Simulation summary

With HSE06 hybrid DFT, we obtain for NbNi2Al [P4/mmm] a lowest optical phonon at the zone centre (negative if imaginary) of 160.8 cm⁻¹.

With r2SCAN meta-GGA, we obtain for CdHg2Se2Te [Imm2, #44] (on the lattice of MgHg2Se2Te) a lowest optical phonon at the zone centre (negative if imaginary) of 17.41 cm⁻¹.

With r2SCAN meta-GGA, we obtain for the potassium sodium zinc selenide K3NaZn2Se4 [Cm, #8] a static dielectric constant of 9.8.

Calculations on the titanium manganese rhodium germanide TiMnRhGe [F-43m, #216] with vdW-DF3-opt2 (remark: without LO-TO splitting) yield a highest zone-center phonon of 258 cm-1.

With optB88-vdW, we obtain for the titanium silicide Ti5Si [R32, #155] a formation energy of -0.28 eV/atom.

With rev-vdW-DF2, we obtain for α-oxygen (O) (at 3 GPa) a magnetic moment of 1.00 μB/atom.

Calculations on Au5Al intermetallic [P4/mmm, #123] (on the lattice of Pt5Al) with GGA-PBEsol (remark: doubtful) yield a Drude plasma energy (along c) of 7.196 eV.

Calculations on SbTe5 [P2/m, #10] with PET-OMAD-S (machine-learned potential) yield a volume of 31.2 Å³/atom.

In experiments on unstrained GaSe (ε), the band gap is 2.0 eV (298 K, direct). Calculations on γ′-GaSe [R-3m] (-4.5% biaxial strain in the (0001) plane, other dimensions held) with HSE06+D3 yield a computed band gap of 2.22 eV.

As measured, Ag3AsS4 (Pmn21) has a volume of 22.33 Å³/atom (diffraction). With TM, we obtain for Ag3AsS4 [I-42m, #121] a volume of 22.4 Å³/atom.

Calculations on Ag2AuAsSe4 [I-4, #82] with r2SCAN+D3(BJ) yield a formation energy of -0.01 eV/atom.

Calculations on the sodium oxide NaO3 [P2_1, #4] (+0.5% uniaxial strain along [001]) with r2SCAN meta-GGA (remark: doubtful: the differences between the cells may be largely numerical noise or rounding; without LO-TO splitting) yield a highest zone-center phonon of 1083 cm-1.

With GGA-PBEsol, we obtain for anti-CdCl2-type Y2C (-1.6% biaxial strain in the (0001) plane) a density of states within about 0.2 eV of the Fermi level of 0.897 states/eV per atom, a mean Fermi velocity of 2.475 10⁵ m/s, an energy relative to the unstrained cell of 6.653 meV/atom and a mean in-plane stress, positive in tension of -3.103 GPa.

With GGA-PBEsol, we obtain for Ba4PI4Br [C2/m, #12] a transverse speed of sound in a polycrystal of 1.241 km/s and an elastic Debye temperature of 116.8 K.

Calculations on TiVTa6 [P4/mmm] with HSE06 hybrid DFT yield a computed band gap of 0.00 eV.

In the lab, unstrained ZnO (P63mc) shows a volume of 11.80 Å³/atom (diffraction). Calculations on wurtzite ZnO (+1% uniaxial strain along [11-20]) with HISS yield a volume of 11.7 Å³/atom.

Calculations on CuAgZn2 intermetallic [Fm-3m, #225] with revTPSS yield a density of states within about 0.2 eV of the Fermi level of 0.238 states/eV per atom and a mean Fermi velocity of 14.03 10⁵ m/s.

Calculations on ZrRhPdAu intermetallic [Pmmm, #47] with GGA-PBEsol yield a density of states within about 0.2 eV of the Fermi level of 0.186 states/eV per atom, a mean Fermi velocity of 3.706 10⁵ m/s, a shear modulus (Hill average) of 96.73 GPa, a Young's modulus (Hill average) of 251.0 GPa, a Poisson's ratio (Hill average) of 0.297 and a longitudinal speed of sound in a polycrystal of 5.087 km/s.

With HSE06 hybrid DFT, we obtain for SrCaO2 [I41/amd] (+3% uniaxial strain along [110]) a computed band gap of 4.93 eV.

Measurements on unstrained AlN (zincblende, F-43m) find a band gap of 5.4 eV (0 K). With HSE03, we obtain for the aluminum nitride AlN [F-43m, #216] (-1% biaxial strain in the (001) plane) a computed band gap of 4.27 eV.

Calculations on BaCaOS [P6_3mc, #186] with r2SCAN meta-GGA yield a formation energy of -2.61 eV/atom.

With PET-MAD-S 1.6 (machine-learned potential), we obtain for BaSiN2 [I-42d, #122] (remark: without LO-TO splitting) a highest zone-center phonon of 996 cm-1.

With HSE06 hybrid DFT, we obtain for the sodium lithium gallium iodide Na2LiGaI4 [I4/mmm, #139] a computed band gap of 2.67 eV.

Calculations on WMoPt4 [P4/mmm] with GGA-PBEsol yield a formation energy of -0.34 eV/atom.

With PBEsol+DMFT, we obtain for the strontium ruthenium phosphide SrRuP [P4/nmm, #129] (-0.8% biaxial strain in the (001) plane) a computed band gap of 0.00 eV.

As measured, IrSbTe (P213) has a = 6.397 Å (pyrite type, 298 K, ordered) and a density of 11.2 g/cm³ (pyrite type, 298 K, ordered, X-ray density). With r2SCAN meta-GGA, we obtain for IrSbTe [P2_13, #198] a lattice constant a of 6.448 Å, a density of 10.94 g/cm³ and a mean distance to the nearest neighbour of 2.667 Å.

Calculations on NaGeAs [R3m, #160] with MS2 yield a computed band gap of 0.71 eV.

Calculations on MgYAg2 intermetallic [P4/mmm, #123] with HSE06 hybrid DFT yield a density of states within about 0.4 eV of the Fermi level of 0.468 states/eV per atom and a highest zone-centre vibration of the computed cell of 203.6 cm⁻¹.

Calculations on ZrTe2 [Fd-3m] with GGA-PBEsol yield a lowest optical phonon at the zone centre (negative if imaginary) of 59.08 cm⁻¹.

Calculations on NaAgS [P4/nmm] with r2SCAN+D3(BJ) (remark: doubtful: it includes the strain energy of another functional's geometry) yield a formation energy of -0.77 eV/atom.

With GGA-PBEsol, we obtain for the potassium niobium ruthenium oxide K2NbRuO6 [P4/mmm, #123] a density of states within about 0.2 eV of the Fermi level of 0.381 states/eV per atom, a spin polarisation near the Fermi level of 3.10 % and a largest spin moment on one atom of 0.240 μB.

With r2SCAN meta-GGA, we obtain for Ti2RhNi intermetallic [P4/mmm, #123] (remark: without LO-TO splitting) a highest zone-center phonon of 308 cm-1.